First-principles data

Cu$_{5}$Sn (R32)
functional: HISS
atomic volume: 13.5 A^3/atom

TaWMo2N4 (C2), neutral Ta-on-Mo antisite (site 2 of 2), 24-atom cell
functional: HSEsol
density of electronic states g(E) within roughly 0.4 eV on either side of the Fermi level: 0.393 states/eV per atom

GaAl$_{2}$B$_{2}$As$_{5}$ (R3m), (11$\bar{2}$0) surface, 7.5 Å thick film
functional: PET-OMat-S+D3(BJ) (machine-learned potential)
surface energy σ: 0.76 J/m2

ordered Sn$_{0.125}$Ge$_{0.75}$Si$_{0.125}$ (Cm), Sb replacing Ge (site 4 of 12), sublattice concentration 1/36
functional: GFN1-xTB (tight binding)
density of electronic states g(E) within roughly 0.4 eV on either side of the Fermi level: 0.157 states/eV per atom

TiPd$_{7}$ (Fm$\bar{3}$m)
functional: TM
density of electronic states g(E) within roughly 0.4 eV on either side of the Fermi level: 1.038 states/eV per atom

BaAg$_{2}$Te$_{2}$ (Pnma), (010) surface, 6.9 Å thick film
functional: PET-MAD-S 1.6 (machine-learned potential)
surface energy σ: 0.50 J/m2

V2WSi6 (C222), (001) surface, 6.4 Å film
functional: DFT-HSE06
E$_{vac}$ − E$_{F}$: 4.19 eV

nickel perrhenate (NiRe$_{2}$O$_{8}$) (P$\bar{3}$m1), two-dimensional structure, 1-layer-thick film
functional: HISS
total magnetic moment per atom: 0.18 μB/atom

Pd$_{6}$Cu$_{2}$Ge (C2/m)
functional: DFT-r2SCAN
minimum interatomic distance: 2.496 angstrom

ScCo2Sn (P4/mmm)
functional: r2SCAN+rVV10
atomic volume: 14.8 A^3/atom
lab value: ScCo2Sn (Fm-3m): volume 14.81 Å³/atom (diffraction)

BaUO4 (Pbcm), neutral O vacancy (site 2 of 3), 24-atom cell, from the pure elements
functional: DFT-PBEsol
defect formation enthalpy ΔH$_{f}$: 5.13 eV

CuSe (Cmcm)
functional: HSE12s
density of electronic states g(E) within roughly 0.4 eV on either side of the Fermi level: 0.303 states/eV per atom

Hf$_{6}$TiN$_{7}$ (R$\bar{3}$), neutral vacant Hf site, 28-atom supercell
functional: DFT-r2SCAN
density of electronic states g(E) within roughly 0.4 eV on either side of the Fermi level: 0.238 states/eV per atom

ordered Sn$_{0.5}$Ge$_{0.5}$ (P6$_{3}$/mmc), (10$\bar{1}$0) surface, slab thickness 11.2 Å, H-passivated
functional: DFT-HSE06
E$_{vac}$ − E$_{CBM}$: 3.73 eV

CoPtNi$_{2}$ (P4mm), Al replacing Pt, sublattice concentration 1/8
functional: SevenNet-l3i5 (machine-learned potential)
energy of substitution: -1.54 eV

TiRuPtAl (P4mm)
functional: DFT-r2SCAN
density of electronic states g(E) within roughly 0.2 eV on either side of the Fermi level: 0.452 states/eV per atom
Fermi-surface average of v$_{F}$: 3.639 10⁵ m/s

AgInSeTe (R3m), (11$\bar{2}$0) surface, 8.9 Å thick film
functional: DFT-PBEsol
E$_{vac}$ − E$_{CBM}$: 4.78 eV

RhCo (P$\bar{3}$m1), (10$\bar{1}$0) surface, 4.5 Å thick film
functional: SOGGA
theoretical bandgap: 0.00 eV

Ca3Ir4Ge4 (I-43m), neutral Ge-on-Ir antisite, 33-atom cell, from the pure elements
functional: DFT-PBEsol
defect formation enthalpy ΔH$_{f}$: 1.29 eV

Cs$_{2}$Rh$_{2}$NiS$_{4}$ (Fmmm)
functional: DFT (LDA)
density of electronic states g(E) within roughly 0.2 eV on either side of the Fermi level: 0.826 states/eV per atom
max. atomic spin moment m$_{s}$: 0.004 μB

Mg2BrI3 (Pm), sheet, 1 layer
functional: rVV10
cleaving energy: 0.24 J/m2

wurtzite-stannite CCdTS, Br replacing S (site 1 of 3), sublattice concentration 1/16
functional: DFT-PBEsol
energy of substitution: 0.56 eV

MgTi$_{2}$Ir$_{2}$Co$_{2}$Al (P$\bar{4}$m2)
functional: PBEsol+DMFT
largest long-lived d-shell local moment in the paramagnetic state: 0.467 μB
largest instantaneous d-electron local moment: 1.571 μB

IrSbP (P2$_{1}$/c)
functional: PET-OMat-S+D3(BJ) (machine-learned potential)
atomic volume: 18.4 A^3/atom

Ta$_{5}$Ni$_{8}$ (R$\bar{3}$m)
functional: MACE-MPA-0 (machine-learned potential)
formation enthalpy: -0.25 eV per atom

wurtzite-stannite Cu$_{2}$CdSiSe$_{4}$, Ru replacing Cd, sublattice concentration 1/4
functional: r2SCAN+D3(BJ)-ATM
remark: doubtful: it includes the strain energy of another functional's geometry
energy of substitution: 2.89 eV

SrHOBr (C2/m), (010) surface, 4.2 Å thick film
functional: HISS
E$_{vac}$ − E$_{CBM}$: 1.41 eV

Heusler NbRu$_{2}$Al, Ge replacing Al, sublattice concentration 1/8
functional: optB88-vdW
density of electronic states g(E) within roughly 0.4 eV on either side of the Fermi level: 0.305 states/eV per atom

YAuGa$_{6}$ (P4/mmm), neutral vacant Au site, 32 atoms per supercell, pure elements as reference
functional: DFT-PBEsol
defect formation enthalpy ΔH$_{f}$: 0.82 eV

Ag$_{3}$PSe$_{4}$ (Pmn2$_{1}$), (100) surface, 7.8 Å thick film
functional: DFT-HSE06
theoretical E$_{g}$ (direct): 2.507 eV

Hf$_{2}$TaMoNb$_{2}$ (Imma)
functional: DFT (LDA)
density of electronic states g(E) within roughly 0.4 eV on either side of the Fermi level: 1.318 states/eV per atom

V$_{2}$SnO$_{6}$ (P$\bar{3}$1m), (11$\bar{2}$0) surface, 7.3 Å thick film
functional: DFT-HSE06
remark: doubtful: this k-mesh is coarse for a metal
ionization potential (IP): 6.99 eV